BEEF-vdW run on MoPt9Cu2 in #123, neutral V_{Pt} (site 1 of 4), 48-atom cell, chemical potentials of the pure elements (remark: doubtful: it includes the strain energy of another functional's geometry) finished: formation energy = 1.0 eV
PBEsol run on MnFe2Ni (11-20) in #187, t_film = 6.1 Å (remark: doubtful) finished: magnetic moment = 1.1 μB/atom
HSE06 run on ScPt2Ag in #139, Ta_{Sc}, 1 of 8 replaced finished: density of states within about 0.4 eV of the Fermi level = 0.286 states/eV per atom
HSE06 run on chalcopyrite ZnSnAs2, Mn_{Zn}, 1 of 8 replaced finished: calculated widest gap near the Fermi level = 0.599 eV, calculated gap between filled and empty levels = 0.599 eV, net spin moment of the cell = 5 μB, largest spin moment on one atom = 4.465 μB [observed: undoped ZnSnAs2 (I-42d): band gap 0.7 eV (polycrystal, thermal gap from Arrhenius slope of high-temperature conductivity)]
MACE-MPA-0 (machine-learned potential) run on La2Al2Ge in Cmcm, neutral Ge interstitial, 30-atom cell, from the pure elements finished: formation energy = 1.6 eV
PET-OMat-S (machine-learned potential) run on V4CrCo in #123 finished: volume = 13 Å³/atom
HSE06 run on Rh2Ni3, thin (001)-oriented layer, roughly 13 Å in thickness, a {110} face of the cubic parent, outermost nickel substituted with platinum finished: density of states within about 0.2 eV of the Fermi level = 0.409 states/eV per atom, spin polarisation near the Fermi level = -54.23 %, largest spin moment on one atom = 1.309 μB
sX-LDA run on Fr2NaAlCl6 in #225 finished: calculated band gap = 4.7 eV
r2SCAN run on Mn3Ga in #11, Pb_{Ga}, 1 of 8 replaced (remark: doubtful: the cell isn't fully relaxed) finished: substitution energy = 1.3 eV
PBEsol run on Ta2NbVO10 in #38, neutral Va_{O} (site 1 of 6), periodic cell with 28 atoms finished: net spin moment of the cell = 2 μB, largest spin moment on one atom = 0.844 μB
HSE06 run on Cs3RhF6 in #148, neutral Rh_{i}, 30-atom cell, chemical potentials of the pure elements (remark: doubtful: it includes the strain energy of another functional's geometry) finished: formation energy = 4.1 eV
r²SCAN+SOC run on Sc3Pt2Au in #123, neutral V_{Pt}, 24-atom cell, chemical potentials of the pure elements finished: formation energy = 2.5 eV